{"formula": "intermetallic Nb2CuCo", "sg": "P4/mmm, #123", "case": "-2% uniaxial strain parallel to [110]", "xc": "PBE", "lattice parameter a [Å]": 2.759, "c-axis length [Å]": 7.693, "mass per unit volume [g/cc]": 8.745, "mean nearest-neighbour distance [Å]": 2.668, "shortest center-to-vertex distance in the Co coordination polyhedron [Å]": 2.638, "longest Co–neighbour distance in the first coordination sphere [Å]": 2.759}
{"formula": "platinum palladium nickel silicide (PtPd2Ni3Si3)", "sg": "Pm, #6", "case": "biaxially strained by +2% in the (001) plane, cell otherwise fixed", "xc": "PBE", "density of states within about 0.2 eV of the Fermi energy [states/eV per atom]": 0.259, "ΔE vs. the undeformed cell [meV/atom]": 10.99, "average in-plane stress (σxx + σyy)/2 (tensile > 0) [GPa]": 6.812}
{"formula": "γ-TiCu", "sg": "P4/nmm, #129", "case": "2 GPa", "xc": "PBE", "average volume per atom [Å³/atom]": 14.2, "expt.": "TiCu (P4/nmm) at ambient pressure: volume 14.22 Å³/atom (diffraction)"}
{"formula": "tungsten dinitride", "sg": "Fd-3m, #227", "case": "ε = +4.5% along [001], all other strain components zero", "xc": "PBEsol", "electron band mass [m_0]": 0.13}